Calculated properties

compound & space group & method & V/N [Å³/atom] & experimental value \\
\hline
Rh5Ni & P4/mmm & DFT (PBEsol) & 13.0 & - \\
RbYTlInI6 & R3 & DFT (PBEsol) & 45.7 & - \\
La$_2$CuPd$_5$Ni$_4$ & Cmmm & DFT (r2SCAN) & 16.4 & - \\
Ag$_4$Al$_2$Ga & Pm & hybrid DFT (HSE06) & 17.1 & - \\
Ga$_6$Al$_4$P$_8$SbAs & Pm & GFN1-xTB (tight binding) & 22.7 & - \\
VCu$_2$ & Immm & PET-OMat-S (machine-learned potential) & 12.2 & - \\
KBiSSe & R3m & DFT (PBEsol) & 28.1 & - \\
Sr2Pt2Al3 & C2/m & r²SCAN+SOC & 22.2 & - \\
CsCN4O2 & P-1 & MACE-MPA-0+D3(BJ) (machine-learned potential) & 15.7 & volume 15.01 Å³/atom (153 K, diffraction) \\
VWSn & I4/mmm & DFT (PBEsol) & 17.6 & - \\
CaY$_2$Se$_4$ & Imma & DFT (PBEsol) & 27.3 & - \\
Sc$_4$CoSb & C2/c & PET-OMat-S+D3(BJ) (machine-learned potential) & 20.7 & - \\
PdNi$_3$In$_6$ & P3m1 & DFT (PBEsol) & 17.9 & - \\
TaSeS & Cm & rVV10 & 21.6 & - \\
sodium chromate(VI) & I$\bar{4}$2m & DFT (r2SCAN) & 17.4 & Na2CrO4 (Cmcm): volume 13.84 Å³/atom (diffraction) \\
gamma′-gallium monoselenide & - & DFT (LDA) & 23.6 & GaSe (P63/mmc): volume 24.13 Å³/atom (diffraction) \\
Mg3Zn2In & P4/mmm & DFT (PBEsol) & 19.0 & - \\
CdInPS & R3m & DFT (PBEsol) & 25.0 & - \\
CaZnP & C2/m & DFT (PBEsol) & 20.5 & - \\
SnC3Si12 & Fmm2 & DFT (r2SCAN) & 16.5 & - \\
Ta2WMn & Pmma & r²SCAN+rVV10 & 15.4 & - \\
K2O6IBr & R3m & DFT (PBEsol) & 16.9 & - \\
RuCo3 & P-3m1 & DFT (r2SCAN) & 11.6 & - \\
CuPt2NiAl4 & Pmmm & DFT (PBEsol) & 13.3 & - \\
Zr$_4$GaCo & I422 & r²SCAN+rVV10 & 19.0 & - \\
Pd$_2$Te & I4/mmm & DFT (PBEsol) & 17.3 & - \\
niobium(IV) carbide & P$\bar{6}$m2 & PET-OMat-S (machine-learned potential) & 11.8 & NbC (Fm-3m): volume 11.16 Å³/atom (diffraction) \\
Ir$_2$Ni & I4/mmm & DFT (PBEsol) & 12.9 & - \\
Ga$_2$Sc$_3$InN$_6$ & P1 & hybrid DFT (HSE06) & 13.6 & - \\
Ti$_2$Co$_3$Ge & P6$_3$/mmc & DFT (PBEsol) & 12.3 & - \\
PdAuAg & C2 & PET-MAD-S 1.6 (machine-learned potential) & 16.6 & - \\
LaSm$_3$N$_4$ & Pm$\bar{3}$m & hybrid DFT (HSE06) & 16.6 & - \\